Simulation summary

| formula | symmetry | case | measured | functional | remark | result |
|---|---|---|---|---|---|---|
| LiScF4 | Pbcn | - | - | r2SCAN | - | compression modulus 76 GPa |
| orthorhombic Cu3AsSe4 | Pmn21 | (110) surface plane | - | r2SCAN | - | WF 5.51 eV |
| orthorhombic VIrO5 | Pnma | - | - | r2SCAN+U | - | net magnetic moment μ 0.00 μB/atom |
| triclinic Sr2Se3 | P-1 | - | - | diffusion Monte Carlo on cohesion (with LDA's fixed nodes) | - | DMC atomization energy per atom 4.03 eV per atom |
| monoclinic CoC6O2N6H8 | C2/m | - | - | r2SCAN+rVV10 | - | formation energy per atom -0.12 eV per atom |
| TlPbSe2 | Pmmn | - | - | r2SCAN+rVV10 | - | ρ 8.46 g/cm^3; signed distance to the hull of all other phases (positive above) 34 meV per atom; energy of cohesion 3.20 eV per atom; density of states at the Fermi energy 0.39 per eV per atom |
| tetragonal Nb2CuLaO7 | P4/mmm | (110) surface plane | - | r2SCAN | - | γ_surf 1.00 J/m2 |
| monoclinic BaS4O13 | C2/c | - | - | r2SCAN | - | atomic volume 14.6 Å3/atom |
| orthorhombic Mn2ScBC | Cmcm | (112) surface plane | - | r2SCAN | - | WF 3.94 eV |
| MgCrV(PO4)2F2 | P-1 | - | - | r2SCAN+U | - | maximum local moment m_max 2.45 μB; magnetization 0.00 T; energy of the lowest non-ferromagnetic order relative to the ferromagnetic state -1 meV per magnetic atom |
| tetragonal Bi3O2S3 | I4/mmm | - | - | r2SCAN+rVV10 | - | ρ 7.63 g/cm^3; signed distance to the hull of all other phases (positive above) 31 meV per atom; energy of cohesion 3.66 eV per atom |
| chalcopyrite MgSnAs2 | I-42d | - | - | HSE06 | - | computed VBM–CBM gap 1.24 eV |
| tetragonal Zn5Se4S | I-4 | - | - | HSE06 | - | formation energy per atom -0.89 eV per atom |
| tetragonal Fe5SiB2 | I4/mcm | u: 7.6, double counting: fixed, bands: r2scan, kelvin: 600 | Fe5SiB2 (I4/mcm): band gap = 0 eV (metallic, no gap) | r2SCAN+DMFT at 600 K with U = 7.6 eV and a fixed double counting, paramagnetic | - | paramagnetic DMFT band gap 0.0 eV; largest PM-state long-lived site magnetic moment along one axis calculated with DMFT 0.83 μB; maximum instantaneous local moment along a single axis (DMFT) 1.89 μB |
| trigonal Cu2HfP2 | P-3m1 | - | - | r2SCAN | - | compression modulus 140 GPa |
| monoclinic Mn2Na3SbO6 | C2/m | - | - | the RPA on formation and cohesion (on r2SCAN's orbitals) | from α-Mn and O2 molecules | E_f (RPA) -1.952 eV per atom |
| monoclinic MoYN3 | C2/c | - | - | r2SCAN | - | compression modulus 60 GPa |
| MgCoF6 | R-3m | no spin | - | r2SCAN+U | - | atomic volume 10.1 Å3/atom |
| rock salt ThN | Fm-3m | - | - | r2SCAN | - | rigidity modulus 91 GPa; Young's modulus E 236 GPa |
| monoclinic In2GeI8 | C2/m | - | - | r2SCAN+rVV10 | - | ρ 4.79 g/cm^3; signed distance to the hull of all other phases (positive above) 30 meV per atom; energy of cohesion 2.41 eV per atom |
| Sc2OSe2 | Pnma | - | - | diffusion Monte Carlo on cohesion (with LDA's fixed nodes) | - | DMC atomization energy per atom 5.61 eV per atom |
| chalcopyrite ZnSnAs2 | I-42d | (110) surface | - | r2SCAN+rVV10 | - | ionisation energy 5.08 eV |
| hexagonal Ti5Si3C | P63/mcm | - | - | r2SCAN | - | ρ 4.50 g/cm^3; signed distance to the hull of all other phases (positive above) -9 meV per atom; energy of cohesion 5.88 eV per atom; density of states at the Fermi energy 0.57 per eV per atom |
| tetragonal Rh15La5B4 | P4/mmm | - | - | r2SCAN | the magnetic order is undecided | net magnetic moment μ 0.05 μB/atom |